First-principles data

SevenNet-l3i5 (machine-learned potential) gives NiSc (Cmcm, #63) a bulk modulus of 79 GPa.

vdW-DF3-opt1 predicts that HfTaAsP (P63mc, #186) has a computed Eg of 0.00 eV.

hybrid DFT (HSE06) gives AlNbO4 (I41md, #109) (applied [001]–[100] shear of +1.5%) a computed Eg of 3.76 eV.

BEEF-vdW predicts that BaSI (C2/m, #12) has a V/N of 38.7 Å3/atom.

SOGGA predicts that Ni3Sn (I4/mmm) has a DOS near EF (about ±0.2 eV) of 0.634 states/eV per atom and a Fermi-surface average of vF of 3.992 10⁵ m/s.

DD-r2SCANH gives OsO4 (I-42m) (at 4 GPa) a computed smallest direct gap of 5.934 eV.

DFT-PBEsol gives YMoN3 (Ama2, #40) ((010) in-plane biaxial strain of +1.5%) (remark: doubtful) a total (electronic + ionic) dielectric constant of 30.2.

PET-OMat-S (machine-learned potential) predicts that Ag2Rh3Zn (P4/mmm, #123) (remark: without LO-TO splitting) has a maximum zone-center phonon frequency (no LO-TO splitting) of 225 cm^-1.

r2SCAN+SOC gives Sr2AuZn (R3m) an enthalpy of formation of -0.52 eV per atom.

MS2 predicts that Hf2InGa (P4/mmm) has an enthalpy of formation of -0.38 eV per atom.

DFT-PBEsol gives Fe5Ga (Cmmm) (+1.6% biaxial strain in the (001) plane, other dimensions held) a DOS near EF (about ±0.2 eV) of 0.845 states/eV per atom, a spin polarisation in the vicinity of the Fermi level of -13.24 %, a maximum local spin moment of 2.406 Bohr magnetons, an energy difference ΔE with respect to the unstrained lattice of 6.691 meV/atom and a mean in-plane stress (negative in compression) of 5.777 GPa.

DD-RSH-CAM predicts that YNbS4 (C2/c, #15) has a computed Eg of 0.96 eV.

hybrid DFT (HSE06) gives Rb3PSe4 (I-43m) a computed smallest direct gap of 3.041 eV.

rVV10 gives Mo2S2SeTe (Cm, #8) a lowest ω_opt(Γ) (< 0 if imaginary) of 102.8 cm^-1.

rev-vdW-DF2 gives HfCoPt2 (P4/mmm, #123) a computed Eg of 0.00 eV.

BLYP predicts that TaW4Nb (P-3m1, #164) has a V/N of 17.3 Å3/atom.

DFT-PBEsol gives Mg8Cu2AlZn (P422, #89) (ε = +1% along [001], all other strain components zero) a lowest ω_opt(Γ) (< 0 if imaginary) of 99.86 cm^-1.

WC predicts that LaGaSe2 (R-3m, #166) has an elastic tensor component C13 of 30.09 GPa, an elastic tensor component C33 of 58.18 GPa, an elastic tensor component C44 of 29.25 GPa, a Poisson's ratio (Voigt–Reuss–Hill average) of 0.271, a longitudinal sound velocity vl (polycrystalline) of 3.631 km s⁻¹ and a transverse sound velocity vt of the polycrystalline aggregate of 2.035 km s⁻¹.

LAK gives NaAg2PoF (P4/mmm, #123) a DOS near EF (about ±0.4 eV) of 0.083 states/eV per atom.

PET-OMat-S+D3(BJ) (machine-learned potential) gives Bi4SOSe2Cl4 (Cm, #8) (uniaxially strained by +1.5% along [001]) (remark: doubtful: it relaxed to a cell whose proportions differ from the given one's by over 8%) an energy difference ΔE with respect to the unstrained lattice of 0.409 meV/atom and a uniaxial stress (tension positive) of 0.275 GPa.

r2SCAN+D3(BJ) predicts that CdZn4Se5 (R3m) has a computed Eg of 1.45 eV. In the lab, Cd0.2Zn0.8Se (alloy, zincblende, F-43m) shows a band gap of 2.37 eV (film, 300 K, spectroscopic ellipsometry).

hybrid DFT (HSE06) gives LaY2Fe3Si6 (C2/m, #12) a DOS near EF (about ±0.4 eV) of 0.530 states/eV per atom, a max. Γ phonon freq. (computed cell) of 411.1 cm^-1 and an alloy formation enthalpy from the R-3m parent compounds LaFeSi2 and YFeSi2 of 12.66 meV/atom.

rMS-RPBEl predicts that W2Mo2Si5Ge3 (I4mm, #107) has an enthalpy of formation of -0.28 eV per atom.

r2SCAN0 predicts that MgCu2SnTe3Se (Cm, #8) has a computed smallest direct gap of 1.851 eV.

DFT (r2SCAN) predicts that LaAuS2 (Pmma, #51) (remark: doubtful: the gap is so narrow that the bands may be inverted) has an orientationally averaged effective hole mass (harmonic average) of 0.525 m_0.

optPBE-vdW predicts that NaHS (R3m, #160) has a V/N of 17.3 Å3/atom.

HISS+SOC predicts that RuAu3 (Pm-3m, #221) (using the RuPt3 cell parameters) has a computed Eg of 0.00 eV.

PBEsol+U predicts that MgZnO2 (I41/amd, #141) (P = 2.5 GPa) has a computed Eg of 3.39 eV. Measurements on Mg0.5Zn0.5O (alloy) find a band gap of 4.5 eV (film).

hybrid DFT (HSE06) gives TaNbCo2Si2 (P-4m2, #115) ((001) in-plane biaxial strain of -1.5%) (remark: doubtful: the step to a band edge, which was taken from another method's bands, may not hold here) a computed Eg of 1.68 eV.

N12 gives Pb2Sn2SeSTe2 (Pm, #6) an enthalpy of formation of -0.34 eV per atom.

MACE-MPA-0 (machine-learned potential) predicts that Mg3Mn2HgSe6 (P3m1, #156) (remark: not the ground state) has an enthalpy of formation of -0.81 eV per atom.

DFT-PBEsol gives TiRu2RhAl2 (Cmmm, #65) a lowest ω_opt(Γ) (< 0 if imaginary) of 136.1 cm^-1, an electron-phonon mass enhancement parameter λ of 0.170 and an electron mean free path λ (300 K) of 18.84 nm.